Computed values

Ag<sub>3</sub>NbS<sub>2</sub>TeSe in Cm, #8 | r2SCAN | mean atomic volume: 29 Å3/atom
Pb<sub>2</sub>SiC<sub>3</sub> in P3m1, #156 | r2SCAN | mean atomic volume: 16 Å3/atom
MgO in Fm-3m | PET-OMAD-S (machine-learned potential) | mean atomic volume: 9 Å3/atom; vs observed: volume 9.34 Å³/atom (diffraction)
stannite Cu2ZnSiTe4 in I-42m, at 6 GPa | MS1 | mean atomic volume: 24 Å3/atom
BaNi<sub>3</sub>Zn<sub>2</sub> in P6/mmm, #191 | rev-vdW-DF2 | mean atomic volume: 16 Å3/atom
monoclinic Ag<sub>2</sub>CO<sub>3</sub> | LDA | mean atomic volume: 12 Å3/atom; vs observed: volume 12.57 Å³/atom (diffraction)
Y<sub>4</sub>CSeS<sub>2</sub> in P2/m, #10 | r2SCAN | mean atomic volume: 21 Å3/atom
MgCd<sub>3</sub>Hg<sub>2</sub>S<sub>6</sub> in P3m1, #156, +1.6% [11-20] uniaxial strain | r2SCAN | mean atomic volume: 25 Å3/atom
CdPSeS<sub>2</sub> in C2/m, #12 | rVV10 | mean atomic volume: 24 Å3/atom
Rh<sub>3</sub>P<sub>2</sub> in P-4m2, #115 | optPBE-vdW | mean atomic volume: 14 Å3/atom
Bi<sub>2</sub>S<sub>2</sub>Se in R-3m, #166, -0.8% [1-100] uniaxial strain | PET-OMat-S+D3(BJ) (machine-learned potential) | mean atomic volume: 27 Å3/atom
Ca<sub>4</sub>N<sub>2</sub>HCl in R-3m, #166 | HSE06 | mean atomic volume: 18 Å3/atom
Na3Eu2BiS6 in C2/m | HSE06 | mean atomic volume: 24 Å3/atom
Ag | PBEsol | mean atomic volume: 17 Å3/atom; vs observed: volume 16.87 Å³/atom (diffraction)
HfAlSi in Fdd2 | PBEsol | mean atomic volume: 17 Å3/atom
LaYGaSi in Amm2, #38 | MACE-MPA-0 (machine-learned potential) | mean atomic volume: 25 Å3/atom